Calculated properties

Q: What does DFT (PBEsol) give for In₂GaAl₃N₆ (Cm) (+2.4% uniaxial strain along [100])?
A: The length of lattice vector a is 12.29 Å, the b-axis length is 3.230 Å, the c-axis lattice parameter is 7.674 Å, the theoretical density is 5.234 g/cm3, the average nearest-neighbour interatomic distance is 1.946 Å and the smallest first-neighbour distance of nitrogen is 1.886 Å.

Q: What does r2SCAN meta-GGA give for paraelectric SBT (I4/mmm) (at 2 GPa)?
A: The length of lattice vector a is 3.901 Å, the c-axis lattice parameter is 24.45 Å, the theoretical density is 9.027 g/cm3, the average nearest-neighbour interatomic distance is 2.101 Å, the smallest first-neighbour distance of bismuth is 2.299 Å and the maximum first-shell Bi–neighbour separation r_max is 2.299 Å.
In experiments on SrBi2Ta2O9 (Cmc21) at ambient pressure, the density is 8.801 g/cm³ (from XRD lattice parameters). In experiments on SrBi2Ta2O9 (I4/mmm) at ambient pressure, a = 3.927, c = 25.142 Å (diffraction).

Task: estimate the DFT (PBEsol) result for In2GaAlN4 (P21).
Answer: length of lattice vector a 6.638 Å, b-axis length 5.352 Å, c-axis lattice parameter 6.732 Å, theoretical density 6.102 g/cm3, average nearest-neighbour interatomic distance 1.963 Å and ∠(a, c) of the conventional cell 119.5 degrees

Task: estimate the DFT (PBE) result for TaWC2 (R-3m) (+2.4% uniaxial strain along [0001]).
Answer: length of lattice vector a 3.113 Å, c-axis lattice parameter 15.67 Å, theoretical density 14.72 g/cm3, average nearest-neighbour interatomic distance 2.216 Å, smallest first-neighbour distance of tantalum 2.233 Å and maximum first-shell Ta–neighbour separation r_max 2.233 Å

Q: What does PBE+D3(BJ) give for antimony triselenide (Pnma) (+3% uniaxial strain along [010])?
A: The length of lattice vector a is 11.57 Å, the b-axis length is 4.107 Å, the c-axis lattice parameter is 11.20 Å, the theoretical density is 5.997 g/cm3, the average nearest-neighbour interatomic distance is 2.697 Å and the smallest first-neighbour distance of selenium is 2.638 Å.
In experiments on Sb2Se3 (Pnma), a = 11.68, b = 3.98, c = 11.58 Å (diffraction, on the paper's own axes). In experiments on unstrained Sb2Se3 (orthorhombic, Pnma), the density is 5.81 g/cm³.

Q: What does r2SCAN meta-GGA give for Ti₃VSi₂Ge₂ (Pmmm)?
A: The length of lattice vector a is 3.583 Å, the b-axis length is 4.441 Å, the c-axis lattice parameter is 7.460 Å, the theoretical density is 5.539 g/cm3 and the average nearest-neighbour interatomic distance is 2.576 Å.

Q: What does PBE+U give for Mg₂FeIrO₆ (P2₁/c)?
A: The length of lattice vector a is 5.139 Å, the b-axis length is 5.307 Å, the c-axis lattice parameter is 9.127 Å and the ∠(a, c) of the conventional cell is 123.9 degrees.

Q: What does DFT-LDA give for Co₃Ni₂Si₁₀ (C2/m)?
A: The length of lattice vector a is 12.43 Å, the b-axis length is 3.748 Å, the c-axis lattice parameter is 9.194 Å, the theoretical density is 5.125 g/cm3, the average nearest-neighbour interatomic distance is 2.277 Å and the ∠(a, c) of the conventional cell is 119.5 degrees.

Q: What does DFT (PBE) give for BST50 (Imm2) (+2.4% biaxial strain in the (010) plane)?
A: The length of lattice vector a is 5.830 Å, the b-axis length is 7.801 Å, the c-axis lattice parameter is 5.870 Å, the theoretical density is 5.184 g/cm3, the average nearest-neighbour interatomic distance is 2.042 Å and the smallest first-neighbour distance of barium is 2.772 Å.

Q: What does DFT (PBEsol) give for L12 Ni₃Fe (Pm3̄m)?
A: The length of lattice vector a is 3.488 Å, the theoretical density is 9.076 g/cm3 and the average nearest-neighbour interatomic distance is 2.466 Å.
In experiments on it, a = 3.54 Å (L1_2).

Q: What does DFT (PBEsol) give for GeSi₃ (Cm) (+1% uniaxial strain along [100])?
A: The length of lattice vector a is 20.38 Å, the b-axis length is 3.883 Å, the c-axis lattice parameter is 6.733 Å, the theoretical density is 3.118 g/cm3, the average nearest-neighbour interatomic distance is 2.370 Å and the smallest first-neighbour distance of silicon is 2.353 Å.

Task: estimate the r2SCAN meta-GGA result for ScPb₂BiO₆ (Amm2).
Answer: length of lattice vector a 8.297 Å, b-axis length 5.921 Å, c-axis lattice parameter 5.977 Å, theoretical density 8.644 g/cm3 and average nearest-neighbour interatomic distance 2.129 Å

Q: What does DFT (PBE) give for Sr₂HfNbO₆ (P4/mmm)?
A: The length of lattice vector a is 4.097 Å, the c-axis lattice parameter is 8.221 Å, the theoretical density is 6.532 g/cm3 and the average nearest-neighbour interatomic distance is 2.213 Å.

Q: What does DFT (PBE) give for ZrWS2 (Pmm2) (-1% uniaxial strain along [010])?
A: The length of lattice vector a is 3.310 Å, the b-axis length is 3.344 Å, the c-axis lattice parameter is 5.766 Å, the theoretical density is 8.826 g/cm3, the average nearest-neighbour interatomic distance is 2.526 Å and the smallest first-neighbour distance of sulfur is 2.492 Å.

Q: What does DFT (PBE) give for Sn2SbTaO6 (P4/mmm) (at 8 GPa)?
A: The length of lattice vector a is 4.080 Å, the c-axis lattice parameter is 8.222 Å, the theoretical density is 7.719 g/cm3, the average nearest-neighbour interatomic distance is 2.181 Å and the average distance from the Sn site to its 12 nearest neighbors is 2.893 Å.

Q: What does DFT (PBEsol) give for CoNiCu₂ (P3m1) (-0.8% biaxial strain in the (0001) plane)?
A: The length of lattice vector a is 2.461 Å, the c-axis lattice parameter is 16.44 Å, the theoretical density is 9.428 g/cm3, the average nearest-neighbour interatomic distance is 2.444 Å, the smallest first-neighbour distance of copper is 2.461 Å and the maximum first-shell Cu–neighbour separation r_max is 2.548 Å.

Q: What does DFT (PBEsol) give for Ba₂ZrTiO₆ (P4/mmm) (at 4 GPa)?
A: The length of lattice vector a is 4.069 Å, the c-axis lattice parameter is 8.070 Å, the theoretical density is 6.335 g/cm3, the average nearest-neighbour interatomic distance is 2.156 Å, the smallest first-neighbour distance of barium is 2.809 Å and the maximum first-shell Ba–neighbour separation r_max is 2.923 Å.

Task: estimate the DFT (PBEsol) result for GaAl₃O₆ (R3) (+3% uniaxial strain along [0001]).
Answer: length of lattice vector a 4.805 Å, c-axis lattice parameter 13.52 Å, theoretical density 4.547 g/cm3, average nearest-neighbour interatomic distance 1.881 Å, smallest first-neighbour distance of oxygen 1.875 Å and maximum first-shell O–neighbour separation r_max 2.107 Å

Q: What does DFT (PBEsol) give for Ni₂GeSi (Pmc2₁) (+3% biaxial strain in the (010) plane)?
A: The length of lattice vector a is 3.523 Å, the b-axis length is 5.438 Å, the c-axis lattice parameter is 5.335 Å, the theoretical density is 7.086 g/cm3, the average nearest-neighbour interatomic distance is 2.312 Å and the smallest first-neighbour distance of germanium is 2.337 Å.

Q: What does DFT (PBE) give for Ir₂GeSi (P2₁) (-1.5% biaxial strain in the (001) plane)?
A: The length of lattice vector a is 4.773 Å, the b-axis length is 4.764 Å, the c-axis lattice parameter is 4.946 Å, the theoretical density is 14.33 g/cm3, the average nearest-neighbour interatomic distance is 2.495 Å and the smallest first-neighbour distance of germanium is 2.515 Å.

Q: What does rev-vdW-DF2 give for tungsten dibromide dioxide (Pmma)?
A: The length of lattice vector a is 7.544 Å, the b-axis length is 8.547 Å, the c-axis lattice parameter is 3.878 Å, the theoretical density is 4.989 g/cm3, the average nearest-neighbour interatomic distance is 2.086 Å and the smallest first-neighbour distance of oxygen is 1.786 Å.

Task: estimate the PBE+D3(BJ) result for Mo₃ReS₈ (P6̄m2) (at 1 GPa).
Answer: length of lattice vector a 3.134 Å, c-axis lattice parameter 23.70 Å, theoretical density 6.016 g/cm3, average nearest-neighbour interatomic distance 2.395 Å, smallest first-neighbour distance of rhenium 2.394 Å and maximum first-shell Re–neighbour separation r_max 2.394 Å

Task: estimate the DFT (PBE) result for InGaN2 (Pmc21) (-0.5% uniaxial strain along [001]).
Answer: length of lattice vector a 3.380 Å, b-axis length 5.912 Å, c-axis lattice parameter 5.481 Å, theoretical density 6.445 g/cm3, average nearest-neighbour interatomic distance 2.019 Å and smallest first-neighbour distance of indium 2.148 Å

Q: What does r2SCAN meta-GGA give for AlBNAs (R3m) (at 2 GPa)?
A: The length of lattice vector a is 2.976 Å, the c-axis lattice parameter is 39.30 Å, the theoretical density is 4.190 g/cm3 and the average nearest-neighbour interatomic distance is 1.879 Å.

Q: What does DFT (PBE) give for 3C-silicon carbide (at 2 GPa)?
A: The length of lattice vector a is 4.366 Å, the theoretical density is 3.200 g/cm3, the average nearest-neighbour interatomic distance is 1.890 Å, the smallest first-neighbour distance of silicon is 1.890 Å, the maximum first-shell Si–neighbour separation r_max is 1.890 Å and the volume change is -0.921 %.
As measured, SiC (β (fcc), F-43m) at ambient pressure has a = 4.359 Å. As measured, SiC (β, cubic, F-43m) at ambient pressure has a density of 3.21 g/cm³ (theoretical).

Q: What does DFT (PBEsol) give for In₅P₃As₂ (R3m) (+0.5% uniaxial strain along [0001])?
A: The length of lattice vector a is 4.212 Å, the c-axis lattice parameter is 51.91 Å, the theoretical density is 5.103 g/cm3, the average nearest-neighbour interatomic distance is 2.572 Å, the smallest first-neighbour distance of phosphorus is 2.552 Å and the maximum first-shell P–neighbour separation r_max is 2.568 Å.

Q: What does DFT (PBE) give for TiIr₂NbO₈ (Cmmm) (at 4 GPa)?
A: The length of lattice vector a is 6.513 Å, the b-axis length is 6.525 Å, the c-axis lattice parameter is 6.233 Å, the theoretical density is 8.188 g/cm3 and the average nearest-neighbour interatomic distance is 1.993 Å.

Task: estimate the r2SCAN meta-GGA result for a freestanding sheet of SnPtS₂Se₂ (+2% uniaxial strain in its plane, at right angles to a shortest lattice vector).
Answer: length of lattice vector a 3.675 Å, b-axis length 6.495 Å, average nearest-neighbour interatomic distance 2.483 Å, thickness excluding van der Waals radii 2.867 Å, smallest first-neighbour distance of selenium 2.503 Å and maximum first-shell Se–neighbour separation r_max 2.707 Å

Task: estimate the DFT (PBE) result for K₂ClBr (R3̄m).
Answer: length of lattice vector a 4.606 Å, c-axis lattice parameter 22.62 Å, theoretical density 2.320 g/cm3, average nearest-neighbour interatomic distance 3.235 Å, smallest first-neighbour distance of bromine 3.311 Å and maximum first-shell Br–neighbour separation r_max 3.311 Å

Task: estimate the PBE+D3(BJ) result for SiSe2 (Ibam) (-1.2% uniaxial strain along [001]) (remark: doubtful).
Answer: length of lattice vector a 5.801 Å and b-axis length 9.533 Å
In experiments on SiSe2 (Ibam), a = 5.998 Å (structure determination, on the paper's own axes).

Q: What does DFT (PBEsol) give for Sn3SeTe2 (P-3m1)?
A: The length of lattice vector a is 4.373 Å, the c-axis lattice parameter is 10.65 Å, the theoretical density is 6.495 g/cm3, the average nearest-neighbour interatomic distance is 3.065 Å, the smallest first-neighbour distance of tellurium is 3.133 Å and the maximum first-shell Te–neighbour separation r_max is 3.135 Å.

Q: What does r2SCAN meta-GGA give for In5AlN6 (P31m)?
A: The length of lattice vector a is 6.013 Å, the c-axis lattice parameter is 5.601 Å, the theoretical density is 6.488 g/cm3 and the average nearest-neighbour interatomic distance is 2.044 Å.